Formula & Space group & Case & Functional & Result & measured \\
\hline
Ni₂Se₃ & No. 167 & neutral V_Se, 30-atom cell & HSE12 & density of states within about 0.4 eV of the Fermi energy 0.353 states/eV per atom & - \\
InPt₆W & No. 123 & neutral V_Pt (next to 4 In and 8 Pt), 32-atom cell & r2SCAN+SOC & density of states within about 0.4 eV of the Fermi energy 0.582 states/eV per atom & - \\
V₄SiSe₈ & No. 216 & - & r2SCAN & density of states within about 0.4 eV of the Fermi energy 0.365 states/eV per atom; spin polarisation of the electronic states near the Fermi level -41.33 %; maximum atom-resolved spin moment 1.063 μ_B & - \\
Co₂YSi₂ & No. 139 & - & PBEsol & density of states within about 0.4 eV of the Fermi energy 0.608 states/eV per atom & - \\
ordered InP₀.₆As₀.₄ & No. 12 & Se_P (site 2 of 2), 1 in 9 & PBEsol & density of states within about 0.4 eV of the Fermi energy 0.439 states/eV per atom & - \\
Al₆NiRu₃ & No. 38 & neutral V_Ru (next to 9 Al, 4 Ni and 1 Ru), 30-atom cell & r2SCAN+SOC & density of states within about 0.4 eV of the Fermi energy 0.274 states/eV per atom & - \\
MoNb2AlC3 & Cm & - & LDA & density of states within about 0.4 eV of the Fermi energy 0.369 states/eV per atom & - \\
Ag₂Pd₉Mo & No. 123 & Pt_Pd (site 1 of 4), 1 in 18 & r2SCAN & density of states within about 0.4 eV of the Fermi energy 0.918 states/eV per atom & - \\
Ru2CoAl3 & P-3m1 & Ni substituting for Ru, 1 in 12 & PBEsol & density of states within about 0.4 eV of the Fermi energy 0.693 states/eV per atom & - \\
YRh2Zn3 & P6/mmm & neutral Rh vacancy, 36-atom cell & HSEsol & density of states within about 0.4 eV of the Fermi energy 0.413 states/eV per atom & - \\
CoIrSi4 & P4/mmm & - & r2SCAN & density of states within about 0.4 eV of the Fermi energy 0.285 states/eV per atom & - \\
Ni18Al4GaSi & I4/mmm & - & TASK & density of states within about 0.4 eV of the Fermi energy 0.664 states/eV per atom; spin polarisation of the electronic states near the Fermi level -53.62 %; maximum atom-resolved spin moment 0.340 μ_B & - \\
AlB2-type niobium diboride & No. 191 & Ga_Nb, 12.5% Ga & LDA & density of states within about 0.4 eV of the Fermi energy 0.387 states/eV per atom & - \\
AgPd & No. 187 & neutral Nᵢ, 36-atom cell & PBEsol & density of states within about 0.4 eV of the Fermi energy 0.466 states/eV per atom & - \\
Ni₄PdCo₂Mn & No. 115 & - & PBEsol & density of states within about 0.4 eV of the Fermi energy 1.387 states/eV per atom; spin polarisation of the electronic states near the Fermi level -31.66 %; maximum atom-resolved spin moment 2.941 μ_B & - \\
CaFeO₃ (calcium ferrate(IV)) & No. 62 & - & r2SCAN+SOC & density of states within about 0.4 eV of the Fermi energy 0.176 states/eV per atom; maximum atom-resolved spin moment 3.333 μ_B; maximum absolute m_orb over all atomic sites 0.014 μ_B & ordered moment = 3.5 μB (for Fe, the larger of two Fe moments, in a spiral model, at 15 K, by neutron diffraction, on a powder) \\